CaTaO2N (Pmc21) | AM05 | calculated minimum direct energy gap: 1.68 eV [observed: CaTaO2N (orthorhombic perovskite, Pnma): band gap = 2.4 eV (powder, diffuse reflectance)]
cubic Cd$_{4}$As$_{2}$Br$_{3}$ (Pa$\bar{3}$, cubic) | r2SCAN+D3 | calculated minimum direct energy gap: 1.49 eV
anglesite (PbSO4) (Pnma) | PBEsol | calculated minimum direct energy gap: 4.32 eV
tetragonal DyVO$_{4}$ (dysprosium vanadate) (I4$_{1}$/amd, tetragonal), structure relaxed at the r²SCAN level | HLE17 (remark: 4f levels left out) | calculated minimum direct energy gap: 3.05 eV [observed: optical gap = 3.72 eV (roughly, at an unstated temperature, by diffuse reflectance, on a polycrystal)]